Crystal, Space group, Case, Functional, Remark, Result, experiment
VTi3S4Te4, P3m1, with the lattice vectors of VSn3S4Te4, GGA-PBEsol, -, largest single-site spin moment (m_max) 1.283 μB, -
Lu4CuIn3, P4/mmm, +2.4% biaxial strain in the (001) plane, GGA-PBEsol, doubtful, mean density of states in a window of roughly ±0.2 eV centred on EF 0.671 states/eV per atom; strain energy per atom 5.748 meV/atom, -
HfV2SnS8, P2/m, -, DFT-LDA, doubtful: it includes the strain energy of another functional's geometry, E_f -1.04 eV per atom, -
Co4Pd4Ni, I4/mmm, -, EAM (force field), -, V/N 13.0 Å³/atom, -
SrInVF6, P312, -, GGA-PBEsol, -, E_f -2.87 eV per atom, -
thiourea phase V (CH4N2S), -, at 8 gigapascals, rVV10, -, V/N 8.1 Å³/atom, CH4N2S (Pnma) at ambient pressure: volume 11.27 Å³/atom (diffraction)
alpha-carbon monoxide, -, -1.2% uniaxial deformation along [001], HSE06+D3, -, mean nearest-neighbour distance 1.132 angstrom; shortest O nearest-neighbour distance 1.132 angstrom; d_max from O to its first coordination shell 1.132 angstrom, -
NiIn4, Im-3m, -, HSE, -, bulk modulus 63 GPa, -
ZrCo6Si6, P6/mmm, -, MACE-MPA-0 (machine-learned potential), -, V/N 12.1 Å³/atom, -
Zr4VGe3, I4/mcm, -, r2SCAN+SOC, -, mean density of states in a window of roughly ±0.4 eV centred on EF 0.664 states/eV per atom, -
keatite (silica), -, -1.5% uniaxial deformation along [110], r²SCAN, doubtful, direction-averaged hole mass mh (harmonic mean) 2.853 m₀, -
La4Y2Ge3Se3, Cm, -, PET-OMAD-S (machine-learned potential), -, bulk modulus 60 GPa, -
NbSn2S3Te2Se, Cm, -, r2SCAN+D3(BJ), -, mass density 5.172 g/cc; mean nearest-neighbour distance 2.600 angstrom; a 13.64 angstrom; lattice parameter b 3.577 angstrom; length of lattice vector c 10.78 angstrom; β angle of the conventional unit cell 111.7 degrees, -
CaZnO2, Pmmn, -, HSE06@PBE, -, computed direct band gap 4.655 eV, -
Pt5AuP, P4/mmm, -, SCAN, -, mean density of states in a window of roughly ±0.2 eV centred on EF 0.673 states/eV per atom, -
VSe (vanadium monoselenide), P63/mmc, +2.4% uniaxial deformation along [1-100], GGA-PBEsol, not the ground state, magnetic moment 1.03 Bohr magnetons per atom, -
Zn2V3MnO8, R-3m, "biaxial ε∥ = -0.75%, (0001) plane", GGA-PBEsol, -, magnetic moment 0.68 Bohr magnetons per atom, -
Y4Co2Sn5, C2/m, +0.5% biaxial strain in the (010) plane, r²SCAN, -, d_max from Y to its first coordination shell 3.948 angstrom; strain along the (010) plane normal -0.390 %, -
Mn3Co4Ge, Fmmm, -, GGA-PBEsol, doubtful: it relaxed to a cell whose proportions differ from the given one's by over 8%, mean density of states in a window of roughly ±0.4 eV centred on EF 0.603 states/eV per atom; spin polarization near the Fermi level 79.84 %; largest single-site spin moment (m_max) 2.909 μB, -
Ga4Al4Te3SeS4, P3m1, -, rev-vdW-DF2, -, computed energy band gap 1.00 eV, -
Eu3ScPt4, P4/mmm, -, r²SCAN, -, C13 67.29 GPa; C33 144.5 GPa; C44 30.02 GPa; largest single-site spin moment (m_max) 6.803 μB; Hill-averaged Poisson ratio 0.342; polycrystalline P-wave velocity 3.273 km/s, -
Ti3Ru4Ni2Al3, P-3m1, "ordering with P-3m1 symmetry, 67% of pairs unlike", r²SCAN, -, a 4.236 angstrom; length of lattice vector c 10.37 angstrom; mass density 7.692 g/cc; mean nearest-neighbour distance 2.572 angstrom, -
Ti6Al2O, Fm-3m, -, GGA-PBEsol, without LO-TO splitting, highest phonon wavenumber at q = 0 (without LO–TO splitting) 502 cm^-1, -
Ba3FeTa2O9, P-3m1, "biaxial ε∥ = +1.5%, (0001) plane", r²SCAN, -, a 5.861 angstrom; length of lattice vector c 7.033 angstrom; mass density 7.728 g/cc; mean nearest-neighbour distance 2.169 angstrom; d_max from Ta to its first coordination shell 2.096 angstrom; strain along the (0001) plane normal -1.179 %, -
TaS2 (tantalum disulfide), R-3m, -, HSE06+D3(BJ), -, mean density of states in a window of roughly ±0.2 eV centred on EF 0.380 states/eV per atom, -
GeSi5, P3m1, +1.2% uniaxial deformation along [11-20], r²SCAN, -, mean transverse normal strain -0.211 %, -
CoPS (cobalt phosphosulfide), P21/c, -, mBJ, -, direction-averaged hole mass mh (harmonic mean) 0.376 m₀; median ħω of optical transitions 3.831 eV, -
Pb4SSe2Te, C2/m, +1.5% biaxial (001) strain at constant perpendicular cell length, rev-vdW-DF2, doubtful, direction-averaged hole mass mh (harmonic mean) 0.134 m₀, -
ordered Sn0.5Si0.375Ge0.125, P3m1, "biaxial ε∥ = -1.5%, (0001) plane", GGA-PBEsol, -, strain energy per atom 5.862 meV/atom; mean in-plane normal stress in the tension-positive convention -2.229 GPa, -
TaNbFe, Fmmm, -, HSE, -, computed energy band gap 0.00 eV, -
RbLi2BrCl2, Immm, "+1.6% strain along [010], no Poisson relaxation", HSE, -, mean nearest-neighbour distance 2.618 angstrom; shortest Rb nearest-neighbour distance 3.468 angstrom; d_max from Rb to its first coordination shell 3.483 angstrom, -
Ag7Cu, Fm-3m, -, EAM (force field), -, G_VRH 34.97 GPa; Young's modulus (Voigt–Reuss–Hill average) 95.04 GPa; C11 137.3 GPa; C12 99.61 GPa; C44 52.81 GPa; Hill-averaged Poisson ratio 0.359, -